Simulation summary

| Formula | Symmetry | System | measured | Theory | Remark | Result |
|---|---|---|---|---|---|---|
| NaH | Fm-3m | - | - | PET-OMAD-S (machine-learned potential) | - | shear modulus (Hill average) 18.23 GPa; Young's modulus (Hill average) 42.98 GPa; elastic constant C11 45.46 GPa; elastic constant C12 10.76 GPa; elastic constant C44 18.84 GPa |
| AlGaAs2 | Cm | Ge substituting for Ga (site 3 of 3), 1 in 9 | - | DFT (PBEsol) | doubtful | substitution energy 1.2 eV |
| Sn$_2$CGe | R3m, rhombohedral | (11$\bar{2}$0) face, 5.9 Å slab | - | DFT (PBE) | - | electron affinity 4.0 eV |
| Ni$_2$MnGa | I4/mmm, tetragonal | (100) face, 7.5 Å slab | - | DFT (LDA) | doubtful: it includes the strain energy of another functional's geometry | surface energy 2.4 J/m² |
| Sb$_3$AsO$_6$ | P2$_1$, monoclinic | - | - | PBEsol+D3(BJ) | - | hole mass (harmonic mean over directions) 1.392 m_e |
| GaAl$_3$As$_4$ | P2/m, monoclinic | substitutional Si impurity at the Al site (Si$_\text{Al}$) (site 3 of 3), 1 out of 12 | - | DFT (PBE) | - | lattice constant a 6.085 Å; lattice constant b 3.805 Å; lattice constant c 6.548 Å; mean distance from the doped site to its 6 nearest neighbours 2.611 Å; change in volume per atom -0.105 % |
| GeSi$_2$N$_4$ | Pm, monoclinic | neutral N-site vacancy (V$_\text{N}$) (site 6 of 8), 28-atom cell, chemical potentials of the pure elements | - | DFT (PBE) | doubtful: it includes the strain energy of another functional's geometry | defect formation energy 4.1 eV |
| α-MoSi$_2$ | I4/mmm, tetragonal | (001) face, 7.9 Å slab | MoSi2 (I4/mmm): work function = 4.73 eV | DFT (PBE) | - | work function 4.5 eV |
| PbSiAs$_2$ | R3m, rhombohedral | - | - | SevenNet-0+D3(BJ) (machine-learned potential) | - | energy of formation 0.1 eV per atom |
| Ta$_2$TiMoC$_2$ | P3m1, trigonal | - | - | DFT (r2SCAN) | - | lattice constant a 3.075 Å; lattice constant c 9.708 Å |
| InGa$_4$AlN$_6$ | Cm, monoclinic | - | - | CHGNet 0.3.0+D3(BJ) (machine-learned potential) | - | volume 12 Å³ per atom |
| GaAlP2 | I-42d | (110) surface, 5.8 Å film | - | DFT (PBEsol) | - | ionization potential 5.6 eV |
| Na3SbS4 | I-43m | (001) surface, 7.1 Å film | - | HSE06@PBE | - | computed smallest direct gap 3.317 eV |
| Ti$_2$Ag | I4/mmm, tetragonal | substitutional In impurity at the Ag site (In$_\text{Ag}$), 1 out of 9 | - | DFT (LDA) | - | lattice constant a 2.813 Å; lattice constant c 12.23 Å; mean distance from the doped site to its 12 nearest neighbours 2.886 Å; change in volume per atom 0.874 % |
| In3GaAlP5 | Imm2 | (010) surface, 8.1 Å film | - | rev-vdW-DF2 | doubtful: it includes the strain energy of another functional's geometry | surface energy 0.8 J/m² |
| MgO | - | (110) film, about 12 Å thick | - | DFT (PBEsol) | - | lattice constant a 2.977 Å; lattice constant b 4.210 Å; mean distance to the nearest neighbour 2.052 Å; height between the outermost atoms 10.35 Å |
| antiperovskite La$_3$InC | - | - | a = 5.197 Å | DFT (PBEsol) | - | lattice constant a 5.169 Å |
| BaAu$_2$ | P6/mmm, hexagonal | (11$\bar{2}$0) face, 9.6 Å slab | - | DFT (PBEsol) | doubtful | density of states within about 0.2 eV of the Fermi level 0.288 states/eV per atom |
| Ge$_2$Si$_7$C$_3$ | Cm, monoclinic | neutral Si-site vacancy (V$_\text{Si}$) (site 7 of 7), supercell of 36 atoms | - | DFT (PBE) | doubtful | net spin moment of the cell 0.456 μB; largest spin moment on one atom 0.083 μB |
| W$_3$MoTe$_4$Se$_4$ | Pm, monoclinic | - | - | DFT (r2SCAN) | doubtful: it includes the strain energy of another functional's geometry | energy of mixing from W3MoTe8 and W3MoSe8 in the Pm structure -9.385 meV/atom |
| cubic LiI | - | (110) face, 12.8 Å slab | LiI (Fm-3m): electron affinity = 1.4 eV | HSE06@PBE | - | electron affinity 1.9 eV |
| Lu$_2$Se$_3$ | Immm, orthorhombic | - | - | DFT (PBEsol) | - | volume 26 Å³ per atom |
| MoRu | P$\bar{6}$m2, hexagonal | neutral Ru antisite on the Mo site (Ru$_\text{Mo}$), 36-atom supercell at +1.6% equibiaxial strain parallel to (0001), Mo-rich growth conditions | - | DFT (PBEsol) | - | defect formation energy -0.6 eV |
| TiAlAs | Fdd2, orthorhombic | substitutional Hf impurity at the Ti site (Hf$_\text{Ti}$), biaxially strained by +2.4% in the ordered crystal's own (001) plane, 1 out of 8 | - | DFT (r2SCAN) | - | density of states within about 0.4 eV of the Fermi level 0.347 states/eV per atom |